First-principles data

Compound & Symmetry & Case & Method & Remark & Result & measured \\
\hline
In2GaAs3 & #44 & strained +6.75% in shear between [001] and [100] & vdW-DF2 & - & ΔE vs. the undeformed cell 12.84 meV atom⁻¹; shear stress 2.014 GPa & - \\
kalsilite (KAlSiO4) & P63 & - & DFT-PBEsol & - & volume 14.5 Å^3/atom & volume 14.35 Å³/atom (diffraction) \\
Al2SiO5 & #63 & - & DFT (r2SCAN) & - & theoretical lowest direct band-gap energy E_dir 6.211 eV & Al2SiO5 (Pnma): band gap 9.1 eV (single crystal, XPS valence edge plus core-level electron energy loss onset) \\
MnP-type PdGe & Pnma & - & DFT (LDA) & - & density of states within about 0.2 eV of the Fermi energy 0.249 states/eV per atom & - \\
WMoS2Se2 & P-3m1 & - & LDA (VWN) & - & theoretical E_gap 0.22 eV & WMoS2Se2 (alloy, P63/mmc): optical gap 1.74 eV (nanostructure, UV-Vis absorbance) \\
HfNb3N4 & #166 & - & DFT-PBEsol & - & crystal density 9.962 g/cm3; average nearest-neighbor distance 2.197 Å; unit-cell edge length a 3.121 Å; length of lattice vector c 30.43 Å; mean Nb-site bond distance (CN = 6) 2.202 Å & - \\
NbP & #225 & - & MACE-MPA-0 (machine-learned potential) & - & volume 15.2 Å^3/atom & - \\
ordered W0.25Mo0.75SSe & #156 & [11-20] axis strained uniaxially by -1.5% & PBE+D3(BJ) & - & ΔE vs. the undeformed cell 2.761 meV atom⁻¹; axial stress under uniaxial loading (tensile positive) -3.169 GPa & - \\
Fe2CoPt3Ni2 & #47 & - & DFT-PBEsol & - & magnetic moment per atom 1.29 Bohr magnetons per atom & - \\
GaSe & - & atomically thin sheet, -1% uniaxial strain along the shortest lattice vector & PW91 & - & IP 5.89 eV & - \\
wurtzite AlN & - & - & DFT (LDA) & without LO-TO splitting & highest optical phonon frequency at Γ 733 cm^-1 & AlN (F-43m): highest zone-centre phonon 646 cm⁻¹ (film, infrared spectroscopic ellipsometry) \\
CaMg2As2 & #164 & - & DFT (r2SCAN) & - & me* 0.38 m0 & - \\
HfTa2Nb2C5 & #44 & - & PET-OMAD-S (machine-learned potential) & - & Hill-averaged shear modulus GH 152.1 GPa; VRH Young's modulus 385.9 GPa & - \\
hexagonal GeSb4Te7 & P-3m1 & -1% biaxial strain in the (0001) plane & rev-vdW-DF2 & - & volume 31.3 Å^3/atom & - \\
Ca3PbF8 & #65 & biaxially strained by -3% in the (001) plane & HSE06@PBE & - & theoretical lowest direct band-gap energy E_dir 6.569 eV & - \\
CoIn3 & #136 & - & DFT-PBE & - & formation energy from the elements -0.03 eV per atom & - \\
CoPdBiAs & #25 & - & DFT-PBEsol & - & density of states within about 0.2 eV of the Fermi energy 0.728 states/eV per atom & - \\
Bi2Se2Te & - & atomically thin sheet & DFT (r2SCAN) & - & average nearest-neighbor distance 2.981 Å; thickness excluding van der Waals radii 7.110 Å; unit-cell edge length a 4.237 Å; mean Bi-site bond distance (CN = 6) 3.027 Å & - \\
Na3Mn2VO8 & P-3m1 & - & PBE+U & - & largest local magnetic moment (spin contribution) 3.010 Bohr magnetons & - \\
Nd2O2Se & #164 & - & DFT-PBE & - & magnetic moment per atom 1.20 Bohr magnetons per atom & - \\
ordered W0.5Mo0.5Si2 & #12 & (001) in-plane biaxial strain of +2%, no out-of-plane cell relaxation & PW91 & - & theoretical E_gap 0.00 eV & - \\
MgHg2ZnO4 & Pmmm & - & DFT (r2SCAN) & - & unit-cell edge length a 3.300 Å; unit-cell parameter b 4.615 Å; length of lattice vector c 6.584 Å; crystal density 9.190 g/cm3; average nearest-neighbor distance 2.307 Å; min. Mg–1NN distance 2.307 Å & - \\
HfWO5 & #107 & - & revPBE & - & volume 19.9 Å^3/atom & - \\
ordered MoSe1.5Te0.5 & #156 & biaxially strained by -1.5% in the (0001) plane & HSE06@PBE & - & theoretical E_gap 1.05 eV & MoSe1.5Te0.5 (alloy, P63/mmc): optical gap 1.42 eV (1 layer, photoluminescence peak) \\